Calculated properties

orthorhombic Ge2Rh5Si (Pmc21, No. 26) / DFT-PBEsol / mean atomic volume: 13.6 Å³ per atom
Ba3Cr2S6 (R-3c), La substituting for Ba, 1 in 12 / AM05 (remark: not the ground state) / theoretical energy separation between the highest filled and lowest empty states: 0.095 eV
triclinic Ni4P4Ti5 (P-1, No. 2), Co_Ni, 1 of 8 replaced / DFT-HSE06 / energy of substitution: 0.83 eV
tetragonal Ag3La4Sn (100) (I4/mmm, No. 139), 5.4 Å thick film / DFT-PBEsol / surface energy σ: 0.85 J/m2
orthorhombic Al5AsP2Sb2 (100) (Imm2, No. 44), 6.1 Å thick film / TASK / EA: 4.74 eV
monoclinic AuCdKS2 (010) (P2/c, No. 13), 5.3 Å thick film / r²SCAN+rVV10 / surface energy σ: 0.67 J/m2
monoclinic Ge2PSc6Te3 (010) (C2/m, No. 12), 11.8 Å thick film / DFT-HSE06 / vacuum work function: 3.91 eV
tetragonal MnSc2Si2Ti (P-4m2, No. 115) / PET-OMat-S (machine-learned potential) / mean atomic volume: 16.8 Å³ per atom
MgO4Sn3, 2D form / DFT-r2SCAN / theoretical largest gap near E_F: 2.637 eV / theoretical energy separation between the highest filled and lowest empty states: 2.637 eV
LiLuS2 (I41/amd) / r²SCAN+D3(BJ) / formation energy: -2.19 eV/atom
rhombohedral Pd2Te3 (10-10) (R-3, No. 148), 8.1 Å thick film / DFT-PBEsol / mean density of states in a window of roughly ±0.2 eV centred on E_F: 0.481 states/eV per atom
trigonal RuTa2 (P-3m1, No. 164), Pt_Ru, 1 of 12 replaced / DFT-r2SCAN / a-axis length: 4.528 angstrom / lattice constant c: 5.528 angstrom / average distance from the impurity site to the 8 nearest atoms: 2.809 angstrom / per-atom volume change ΔV/V_0: 0.323 %
SrGeTeO6 (P312) / DFT-HSE06 / mean atomic volume: 13.5 Å³ per atom; vs measured: volume 13.34 Å³/atom (diffraction)
orthorhombic Ba2GaPt3 (Pmm2, No. 25), Si_Ga, 1 of 4 replaced / DFT-HSE06 / energy of substitution: -0.25 eV
B2 iron monoaluminide, Ir_Al, 1 of 16 replaced / HSEsol / mean density of states in a window of roughly ±0.4 eV centred on E_F: 0.367 states/eV per atom / spin polarization near E_F: -33.76 % / total spin magnetic moment of the cell: 38.01 Bohr magnetons / maximum spin magnetic moment on a single atom: 2.635 Bohr magnetons
hexagonal Al3CuLiNiY3 (P-62c, No. 190) / optPBE-vdW / mean density of states in a window of roughly ±0.4 eV centred on E_F: 0.799 states/eV per atom
rhombohedral O9Te4 (R-3, No. 148), Br_Te (6-fold site), 1 of 8 replaced / DD-PBE0 / theoretical largest gap near E_F: 2.230 eV / theoretical energy separation between the highest filled and lowest empty states: 1.167 eV / total spin magnetic moment of the cell: 0.996 Bohr magnetons / maximum spin magnetic moment on a single atom: 0.172 Bohr magnetons
trigonal AuCuSn2 (P-3m1, No. 164) / DFT-r2SCAN / a-axis length: 4.251 angstrom / lattice constant c: 15.91 angstrom / D_calc: 9.960 g cm⁻³ / mean distance to the closest neighbouring atom: 2.673 angstrom / separation of the closest pair of atoms: 2.452 angstrom
monoclinic AgPt4 (001) (C2/m, No. 12), 6.0 Å thick film / DFT (LDA) / mean density of states in a window of roughly ±0.2 eV centred on E_F: 1.583 states/eV per atom
tetragonal AsBaMn2P (I4mm, No. 107), Ge_As, 1 of 5 replaced / HSEsol / total spin magnetic moment of the cell: 40.36 Bohr magnetons / maximum spin magnetic moment on a single atom: 3.909 Bohr magnetons
orthorhombic Be3S2Te2Zn (Cmm2, No. 35) / DFT-HSE06 / m_e*: 0.33 m_e
hexagonal TaTi5 (10-10) (P-62m, No. 189), 4.3 Å thick film / r²SCAN-L / mean density of states in a window of roughly ±0.2 eV centred on E_F: 2.304 states/eV per atom
monoclinic Cu2In4Sr3 (110) (C2/m, No. 12), 12.9 Å thick film / DFT-r2SCAN (remark: doubtful: the cells may differ in a second way, such as a distortion that only some of them made, so their differences needn't come from the stated change) / mean density of states in a window of roughly ±0.2 eV centred on E_F: 0.690 states/eV per atom
rhombohedral Ca4ScTe8Y3 (R-3m, No. 166), Ta_Y, 1 of 6 replaced / mBEEF / mean density of states in a window of roughly ±0.4 eV centred on E_F: 0.368 states/eV per atom